DFT results

RuIrNiSi6 (space group I4mm) by GGA-PBEsol → calculated energy band gap 0.00 eV
trigonal Ag2ZnSiH8 (space group P3m1, #156) by PET-MAD-S 1.6 (machine-learned potential) → softest optical mode frequency at q = 0 (negative if unstable) -1039 cm-1
trigonal HfZrTiN3 (space group P3m1, #156), (0001) in-plane biaxial strain of +3%, no out-of-plane cell relaxation by GGA-PBEsol → ΔE vs. the undeformed cell 35.54 meV atom⁻¹, avg. in-plane stress (+ = tension) 16.61 GPa
tetragonal barium titanate by GGA-PBEsol (remark: doubtful) → mh* (harmonic average over directions) 1.223 m0
cubic cobalt monogermanide (space group F-43m, #216) by GGA-PBE → volume per atom 18.2 Å³ per atom
rhombohedral Fe3Co3S8 (space group R-3m, #166) by GGA-PBE → net spin moment 0.24 μB per atom
Fe2AlB2 MAB phase by AM05 → net spin moment 0.47 μB per atom [experimental value: saturation moment per atom = 0.5 μB (orthorhombic AlFe2B2 type, powder, SQUID magnetometry)]
rhombohedral ordered W0.5Mo0.5S1.5Se0.5 (space group R3m, #160), (0001) in-plane biaxial strain of +3% by rev-vdW-DF2 → ΔE vs. the undeformed cell 25.31 meV atom⁻¹, avg. in-plane stress (+ = tension) 7.133 GPa
trigonal Ge2Y2Te5 (space group P-3m1, #164), -1.5% strain applied along the [1-100] axis by GLLB-SC → mh* (harmonic average over directions) 0.584 m0
chalcopyrite silver gallium selenide by GGA-PBEsol → volume per atom 24.3 Å³ per atom [experimental value: volume = 24.26 Å³/atom (diffraction)]
CoNiSn (space group P3m1) by DFT-LDA → DOS within ~0.2 eV of EF 0.922 states/eV per atom, spin polarisation of the electronic states near the Fermi level -4.19 %, largest local spin magnetic moment μ_spin 0.060 μ_B
monoclinic YScAl2N4 (space group C2, #5) by SevenNet-0 (machine-learned potential) → volume per atom 11.2 Å³ per atom
tetragonal NaGaSe2 (space group I4/mcm, #140) by BLYP (remark: doubtful: it includes the strain energy of another functional's geometry) → heat of formation -0.86 eV per atom
ordered Ga2Se1.5Te1.5, two-dimensional crystal, at the lattice parameters of Sb4Se3Te3 by r2SCAN meta-GGA (remark: doubtful: a control may not isolate what it is meant to, or may not be quite as described) → electron effective mass m* 0.19 m0
WTi3O8 (space group Cmmm) by GGA-PBEsol (remark: doubtful) → DOS within ~0.4 eV of EF 0.505 states/eV per atom, spin polarisation of the electronic states near the Fermi level 4.69 %
cubic SrF2 (space group Fm-3m) by HSEsol → calculated energy band gap 8.99 eV